Simulation summary

When Ta2NbC3 [Cmcm] is calculated with r2SCAN, the bulk modulus B is 329 GPa.

When Zr2Ge2SbTe [P4/nmm] is calculated with r2SCAN, the bulk modulus B is 53 GPa.

When La3Pd2Ga [Cmcm] is calculated with r2SCAN, the bulk modulus B is 62 GPa.

We ran r2SCAN+rVV10 on Ba5Hf4TaN10 [P4/n] and found that its bulk modulus B is 119 GPa.

When Cs2Cu4ScReTe4Se4 [C2] is calculated with r2SCAN, the bulk modulus B is 17 GPa.

We ran r2SCAN on WO2 [Pbcn] and found that its bulk modulus B is 289 GPa.

When OsPd8Au3Sn12 [P2/m] is calculated with r2SCAN, the bulk modulus B is 114 GPa.

We ran r2SCAN on MgZn2BeS4 [Pc] and found that its bulk modulus B is 77 GPa.

We ran r2SCAN+D4 on Nb5Sb9Se20 [P1] and found that its bulk modulus B is 29 GPa.

We ran LDA on MoGeSi [Pnma] and found that its bulk modulus B is 207 GPa.

When UV2O8 [Pnma] is calculated with r2SCAN, the bulk modulus B is 27 GPa.

When Ti7In2B12 [P-6m2] is calculated with PBEsol, the bulk modulus B is 204 GPa.

When Li2BiSbS4 [Pmn2_1] is calculated with r2SCAN+D4, the bulk modulus B is 36 GPa.

We ran r2SCAN+rVV10 on MgAs2O6 [P4_2/mnm] and found that its bulk modulus B is 215 GPa.

When CuAlS2 (chalcopyrite, I-42d) is measured, the bulk modulus is 94 GPa. We ran r2SCAN+rVV10 on CuAlS2 [P3m1] and found that its bulk modulus B is 102 GPa.

When Sr12GdBi10Cu12ScS36 [Pm] is calculated with r2SCAN, the bulk modulus B is 51 GPa.

Experiment gives CdGeAs2 (I-42d) a bulk modulus of 69.9 GPa (from the measured elastic constants of Hailing et al. 1982). We ran r2SCAN+rVV10 on chalcopyrite CdGeAs2 and found that its bulk modulus B is 64 GPa.

We ran r2SCAN on TiWReAu [P4/nmm] and found that its bulk modulus B is 243 GPa.

We ran r2SCAN+U+rVV10 on Co16MoO4(TeO6)4(TeO3)3 [P1] and found that its bulk modulus B is 62 GPa.

When MnPt2Cu [P4/mmm] is calculated with r2SCAN, the bulk modulus B is 195 GPa.

When CsY2CuSe4 [Cmcm] is calculated with r2SCAN+rVV10, the bulk modulus B is 52 GPa.

We ran r2SCAN on Sr2FeO4 [I4/mmm] and found that its bulk modulus B is 125 GPa.

When La3Cu3As4 [I-43d] is calculated with r2SCAN+rVV10, the bulk modulus B is 87 GPa.

We ran r2SCAN on Ti2RuIr2Ge2 [R3m] and found that its bulk modulus B is 217 GPa.

When MgNiAl6V8O32 [R3] is calculated with r2SCAN+rVV10, the bulk modulus B is 52 GPa.

When Sr2Mn2O5 [Pbam] is calculated with r2SCAN, the bulk modulus B is 123 GPa.

When BaCa2Ru2O7 [Cmc21] is calculated with r2SCAN+rVV10, the bulk modulus B is 167 GPa.

We ran r2SCAN on Li2Hf3N4 [P63mc] and found that its bulk modulus B is 180 GPa.

When Li4Zr4O3 [R-3m] is calculated with r2SCAN, the bulk modulus B is 107 GPa.

When Ti4Fe3Cd2 [I4/mmm] is calculated with r2SCAN, the bulk modulus B is 89 GPa.

When LiPt2Al [P4/mmm] is calculated with r2SCAN, the bulk modulus B is 167 GPa.

We ran r2SCAN+rVV10 on Th5Ni2Sb4Te4 [I-4] and found that its bulk modulus B is 72 GPa.